Simulation summary

formula; symmetry; system; functional; result; observed
theta-TaN; P-6m2; at 3 GPa; PBEsol; "lattice constant a 2.918 Å; lattice constant c 2.867 Å; density 15.32 g/cm³; mean distance to the nearest neighbour 2.212 Å; shortest distance from Ta to its first shell of neighbours 2.212 Å; longest distance from Ta to its first shell of neighbours 2.212 Å"; "TaN (P-6m2) at ambient pressure: a = 2.934, c = 2.883 Å (powder XRD refinement); TaN (phase not stated) at ambient pressure: density 13.7 g/cm³"
orthorhombic Co₃Ga₉Sc₂; Cmcm; -; PBE; "lattice constant a 12.57 Å; lattice constant b 7.272 Å; lattice constant c 9.238 Å"; -
tetragonal Fe₂MnNi₃; P4/mmm; (001) biaxial strain, ε = -1%; PBEsol; "lattice constant a 2.428 Å; lattice constant c 10.80 Å; density 8.940 g/cm³; mean distance to the nearest neighbour 2.428 Å; shortest distance from Fe to its first shell of neighbours 2.428 Å; longest distance from Fe to its first shell of neighbours 2.507 Å"; -
monoclinic ordered InTe₀.₅Se₀.₅; Cm; -2.4% uniaxial strain parallel to [100]; PBE+D3(BJ); "lattice constant a 21.16 Å; lattice constant b 4.215 Å; lattice constant c 8.929 Å; density 5.653 g/cm³; mean distance to the nearest neighbour 2.719 Å; shortest distance from In to its first shell of neighbours 2.656 Å"; -
orthorhombic S₂SeTe₂Zn₅; Imm2; -; PBE; "lattice constant a 4.115 Å; lattice constant b 4.116 Å; lattice constant c 28.77 Å; density 4.942 g/cm³; mean distance to the nearest neighbour 2.492 Å"; -
trigonal As₄CMoW₄; P3m1; (11-20) biaxial strain, ε = -0.75%; r2SCAN; "lattice constant a 3.217 Å; lattice constant c 16.40 Å; density 12.82 g/cm³; mean distance to the nearest neighbour 2.448 Å; shortest distance from As to its first shell of neighbours 2.516 Å; longest distance from As to its first shell of neighbours 2.551 Å"; -
hexagonal MoP; -; (0001) biaxial strain, ε = +2.4%; PBEsol; "lattice constant a 3.285 Å; lattice constant c 3.128 Å; density 7.210 g/cm³; mean distance to the nearest neighbour 2.458 Å; shortest distance from Mo to its first shell of neighbours 2.458 Å; longest distance from Mo to its first shell of neighbours 2.458 Å"; "unstrained MoP (hP2, P-6m2): a = 3.23 Å; unstrained MoP (hexagonal, P-6m2): density 7.34 g/cm³ (298 K)"
I₄NbS₂Se₂Ta; -; two-dimensional crystal, +1.5% in-plane uniaxial strain perpendicular to the shortest lattice vector; PBEsol; "lattice constant a 7.150 Å; lattice constant b 11.75 Å; mean distance to the nearest neighbour 2.540 Å; height between the outermost atoms 4.362 Å; shortest distance from Nb to its first shell of neighbours 2.477 Å; longest distance from Nb to its first shell of neighbours 2.959 Å"; -
tetragonal O₅SbTa; I4mm; -; PBEsol; "lattice constant a 5.298 Å; lattice constant c 9.260 Å; density 4.890 g/cm³; mean distance to the nearest neighbour 1.902 Å; shortest distance from Ta to its first shell of neighbours 1.856 Å; longest distance from Ta to its first shell of neighbours 1.921 Å"; -
orthorhombic Cu₄Ni₂Sc; Pnma; -; PBE; "lattice constant a 7.812 Å; lattice constant b 4.824 Å; lattice constant c 9.837 Å"; -
trigonal Al₃AsP₂; P3m1; -1.5% uniaxial strain parallel to [0001]; PBEsol; "lattice constant a 3.931 Å; lattice constant c 9.451 Å; density 2.860 g/cm³; mean distance to the nearest neighbour 2.370 Å; shortest distance from Al to its first shell of neighbours 2.352 Å; longest distance from Al to its first shell of neighbours 2.436 Å"; -
orthorhombic O₄TiW; Cmmm; (010) biaxial strain, ε = +2%; r2SCAN; "lattice constant a 6.753 Å; lattice constant b 6.793 Å; lattice constant c 2.912 Å; density 7.353 g/cm³; mean distance to the nearest neighbour 1.991 Å; shortest distance from O to its first shell of neighbours 1.987 Å"; -